aluminium (Al) (Fm3̄m), uniaxial [001] strain of -2% by r2SCAN => volume 15.8 Å3/atom; vs experiment: unstrained Al (Fm-3m): volume 16.60 Å³/atom (diffraction)
hexagonal lanthanum(III) oxide by vdW-DF-cx => volume 16.2 Å3/atom; vs experiment: La2O3 (Ia-3): volume 18.62 Å³/atom (diffraction)
AgRu₃ (I4/mmm) by PBE => volume 14.7 Å3/atom
zinc blende aluminium arsenide, uniaxial [001] strain of +3% by PBE => volume 23.9 Å3/atom; vs experiment: unstrained AlAs (F-43m): volume 22.67 Å³/atom (diffraction)
molybdenum (Mo) (Im3̄m), +0.8% isotropic strain within the (001) plane by spline MEAM (force field) => volume 16.1 Å3/atom; vs experiment: unstrained Mo (Im-3m): volume 15.58 Å³/atom (diffraction)
B1 barium monotelluride, at 3 GPa by PBEsol => volume 38.8 Å3/atom; vs experiment: BaTe (Fm-3m) at ambient pressure: volume 42.62 Å³/atom (diffraction)
RbNa₅ (P3̄m1) by PBEsol => volume 44.1 Å3/atom
CdPtF₆ (R3̄) by PET-OMAD-S (machine-learned potential) => volume 14.0 Å3/atom; vs experiment: volume 13.82 Å³/atom (diffraction)